DFT results

Rb2KTeH (P4/mmm), +3% uniaxial strain along [100]
functional: r2SCAN+D3(BJ)-ATM
static k value: 12.0

chalcopyrite silver gallium sulfide (I4̄2d, #122), +1.5% axial strain in the [001] direction
functional: DFT-r2SCAN
remark: without LO-TO splitting
highest-frequency Γ mode without LO–TO splitting: 356 cm-1
experiment: unstrained AgGaS2 (I-42d): highest zone-centre phonon 368.3 cm⁻¹ (E(TO) mode)

tetragonal LaRh₂Si₂N (I4/mmm, #139)
functional: DFT-HSE06
theoretical bandgap: 0.00 eV

tetragonal Pt₅CdP (platinum cadmium phosphide) (P4/mmm, #123)
functional: DFT (LDA)
mean density of states in a window of roughly ±0.2 eV centred on E_F: 0.447 states/eV per atom

rhombohedral Na₂RbRhCl₆ (sodium rubidium rhodium chloride) (R3, #146)
functional: mBEEF
remark: doubtful
hole eff. mass (directional harmonic avg.): 4.644 mₑ

CoAlSb (F-43m)
functional: DFT (LDA)
remark: without LO-TO splitting
highest-frequency Γ mode without LO–TO splitting: 272 cm-1

rhombohedral KLuO₂ (potassium lutetium oxide) (R3m, #160)
functional: mBJ
remark: doubtful
hole eff. mass (directional harmonic avg.): 1.865 mₑ

monoclinic CaPd₃ZnAl intermetallic (P2/m, #10)
functional: DFT-PBEsol
Θ_D (elastic): 328.8 K

trigonal Zn₂Cd₄SeTe₅ (P3m1, #156)
functional: GLLB-SC
theoretical E_g^dir: 1.079 eV

rhombohedral Mg₂In₃GaO₈ (magnesium indium gallium oxide) (R3̄m, #166), -3.6% isotropic strain within the (112̄0) plane
functional: DFT-PBEsol
remark: without LO-TO splitting
highest-frequency Γ mode without LO–TO splitting: 648 cm-1

rhombohedral KGeAs (R3m, #160)
functional: SG4
Θ_D (elastic): 269.9 K

tetragonal Ti₂FeIr₂PdAl₂ (P4̄m2, #115), -1% isotropic strain within the (001) plane
functional: DFT-r2SCAN
a-axis lattice constant: 4.173 Å
cell parameter along the c axis: 6.384 Å
D_calc: 10.40 g cm⁻³
mean nearest-neighbour (NN) spacing: 2.599 Å
shortest bond length from Ti to its first coordination sphere: 2.572 Å
distance from titanium to the furthest atom in its first coordination sphere: 3.318 Å